Calculated properties

With DFT (PBEsol), we obtain for MnNi3Pt2 (space group Pmmm) (at 12 GPa) (remark: doubtful) a magnetic moment of 0.6 Bohr magnetons per atom.
Calculations on YMn3Zn9 (space group C2/m) with DFT (PBEsol) (remark: not the ground state) yield a magnetic moment of 0.6 Bohr magnetons per atom.
Calculations on CoCu3 (space group P4/nmm) with HSE06 hybrid DFT yield a magnetic moment of 0.5 Bohr magnetons per atom.
With HSE06 hybrid DFT, we obtain for Hf2O8TiV (space group Pmm2) (at 3 GPa) a magnetic moment of 0.1 Bohr magnetons per atom.
With DFT-LDA, we obtain for Au5FePtRh (space group Pmm2) a magnetic moment of 0.5 Bohr magnetons per atom.
With DFT (PBEsol), we obtain for Co8SiSn3Ti4 (space group R-3m) a magnetic moment of 0.5 Bohr magnetons per atom.
Calculations on PtNi (space group R-3m) (spins alternating (10-11) planes) with BEEF-vdW yield a magnetic moment of 0.0 Bohr magnetons per atom. Measurements on PtNi (disordered, Fm-3m) find a saturation moment per atom of 0.25 μB (disordered, vibrating sample magnetometer).
Calculations on TiLiAu (space group I4mm) (on the lattice of TiPdAu) with DFT (PBEsol) yield a magnetic moment of 0.2 Bohr magnetons per atom.
Calculations on AgFe2Mg3 (space group P4/mmm) with optPBE-vdW yield a magnetic moment of 0.7 Bohr magnetons per atom.
With DFT (PBEsol), we obtain for CsMnVF6 (space group P-31m) a magnetic moment of 0.8 Bohr magnetons per atom.
With DFT (PBEsol), we obtain for Lu2O7Ru2 (space group Fd-3m) a magnetic moment of 0.1 Bohr magnetons per atom.
With r2SCAN meta-GGA, we obtain for RuInO4 (space group P21/c) (+3% biaxial strain in the (001) plane, other dimensions held) a magnetic moment of 0.5 Bohr magnetons per atom.
Calculations on Au3Cr (space group P63/mmc) (spins 90° spiral) with BLYP yield a magnetic moment of 0.0 Bohr magnetons per atom.
Calculations on FeCoPd6 (space group P4/mmm) (-2.25% biaxial strain in the (001) plane, other dimensions held) with DFT (PBEsol) yield a magnetic moment of 0.9 Bohr magnetons per atom.
Calculations on Ir6MnMo (space group P-6m2) (spins parallel) with DFT (PBEsol) yield a magnetic moment of 0.3 Bohr magnetons per atom.
With OFR2, we obtain for Al2CrNi3 (space group Cmmm) (spins parallel) a magnetic moment of 0.6 Bohr magnetons per atom.
With vdW-DF2, we obtain for AlMnNi2 (space group Cmmm) (on the lattice of MnPt2Al) a magnetic moment of 1.1 Bohr magnetons per atom.
Calculations on FeLaO3 (space group R-3c) (spins up-up-down-down) with DFT-LDA yield a magnetic moment of 0.0 Bohr magnetons per atom. In experiments on FeLaO3 (orthorhombic perovskite, Pnma), the saturation moment per atom is 0.0088 μB (single crystal, in a saturating field, weak ferromagnetic moment of canted antiferromagnet).
Calculations on Co5Ni4 (space group I4/mmm) (+1.5% shear strain between [001] and [110]) with r2SCAN meta-GGA yield a magnetic moment of 1.3 Bohr magnetons per atom.
With DFT-LDA, we obtain for L10 FeNi (remark: not the ground state) a magnetic moment of 0.0 Bohr magnetons per atom. Measurements on Fe0.5Ni0.5 (alloy, Fm-3m) find a saturation moment per atom of 1.65 μB (magnetisation).
Calculations on Co3MnY2 (space group R-3m) with DFT (PBEsol) yield a magnetic moment of 0.5 Bohr magnetons per atom.
With rev-vdW-DF2, we obtain for Cl6CsNiRh (space group P-31m) a magnetic moment of 0.2 Bohr magnetons per atom.
Calculations on NpSi2 (space group C2/c) with DFT-LDA yield a magnetic moment of 0.0 Bohr magnetons per atom.
Calculations on CuIr (space group Pm-3m) with optB86b-vdW yield a magnetic moment of 0.3 Bohr magnetons per atom.
Calculations on F3Gd (space group P63/mmc) with PBEsol+U+SOC yield a magnetic moment of 1.7 Bohr magnetons per atom. Experimentally, F3Gd (Pnma) has a saturation moment per atom of 1.75 μB (powder, 2 K, VSM magnetometry).
With DFT (PBEsol), we obtain for Mn3Sn2 (space group Pnma) a magnetic moment of 1.3 Bohr magnetons per atom.
With r2SCAN meta-GGA, we obtain for CrTi5ZrN7 (space group R3m) a magnetic moment of 0.2 Bohr magnetons per atom.
With mBEEF, we obtain for B2FeMo2 (space group P4/mbm) (+1.6% biaxial strain in the (110) plane) a magnetic moment of 0.5 Bohr magnetons per atom.
Calculations on CuFeGa2Ir2Ti2 (space group P-4m2) (-1% biaxial strain in the (001) plane) with r2SCAN meta-GGA yield a magnetic moment of 0.2 Bohr magnetons per atom.
With TM, we obtain for Mn2PRh3 (space group P-3m1) a magnetic moment of 1.6 Bohr magnetons per atom.
Calculations on CoFe3Ni4 (space group C2/m) (on the lattice of Fe3CoPd4) with r2SCAN meta-GGA yield a magnetic moment of 1.8 Bohr magnetons per atom.
With TM, we obtain for FeMgSn (space group P4/nmm) (spins up-up-down-down) a magnetic moment of 0.0 Bohr magnetons per atom.